Calculated properties

ordered Ge0.75Si0.25 (#115), +1.5% biaxial strain in the (001) plane by DFT (PBEsol) -> elastic constant C44 64.11 GPa, energy relative to the unstrained cell 4.108 meV/atom, mean in-plane stress, positive in tension 1.979 GPa, Poisson's ratio (Hill average) 0.198, longitudinal speed of sound in a polycrystal 5.493 km/s, transverse speed of sound in a polycrystal 3.372 km/s
cadmium(II) selenide (#194) by DFT (PBEsol) -> density 6.997 g/cm³, mean distance to the nearest neighbour 2.832 Å, lattice constant a 3.993 Å, lattice constant c 6.580 Å, shortest distance from Cd to another atom 2.832 Å; vs observed: CdSe (hexagonal, P63mc): density 5.67 g/cm³
2H-SiC (P63mc), +0.5% biaxial strain in the (10-10) plane by DFT (PBEsol) -> shear modulus (Hill average) 184.0 GPa, Young's modulus (Hill average) 429.2 GPa, energy relative to the unstrained cell 0.828 meV/atom, mean in-plane stress, positive in tension 2.727 GPa, Poisson's ratio (Hill average) 0.167; vs observed: unstrained SiC (phase not stated): shear modulus 168 GPa (298 K), Young's modulus 420 GPa (297 K, CVD); unstrained SiC (α (mainly 6H), P63mc): Poisson's ratio 0.16 (ceramic, hot-pressed, Al-based sintering aid, ultrasonic wave speeds)
CsCl-type GaRu by r2SCAN meta-GGA -> volume 13.5 Å³/atom; vs observed: volume 13.64 Å³/atom (diffraction)
D022 Ni3Ta (#139) by DFT (PBEsol) -> density of states within about 0.2 eV of the Fermi level 0.371 states/eV per atom, mean Fermi velocity 4.418 10⁵ m/s, shear modulus (Hill average) 104.9 GPa, Young's modulus (Hill average) 275.4 GPa, elastic constant C11 335.9 GPa, elastic constant C12 218.0 GPa
ScYB4 (#47) by DFT (PBEsol) -> calculated band gap 0.00 eV
ordered Cd0.5Zn0.5S (#115), on the lattice of CdZnSe2 by PBEsol0 -> calculated band gap 2.71 eV
In2RhLi (#225) by r2SCAN meta-GGA -> density of states within about 0.2 eV of the Fermi level 0.343 states/eV per atom, mean Fermi velocity 9.671 10⁵ m/s
MgCN2 (R-3m), -1.2% biaxial strain in the (0001) plane by BLYP -> hole mass (harmonic mean over directions) 1.248 m_e, energy relative to the unstrained cell 1.720 meV/atom, mean in-plane stress, positive in tension -2.115 GPa
calcium subnitride (#166), -0.75% biaxial strain in the (0001) plane by DFT (PBEsol) (remark: without LO-TO splitting) -> top optical phonon 417 cm-1
SnSi7 (I-42m), on the lattice of GeSi7 by GLLB-SC -> calculated band gap 0.63 eV
rock-salt strontium monoselenide (#225), +3% biaxial strain in the (001) plane, other dimensions held by optB88-vdW -> energy relative to the unstrained cell 18.37 meV/atom, mean in-plane stress, positive in tension 2.912 GPa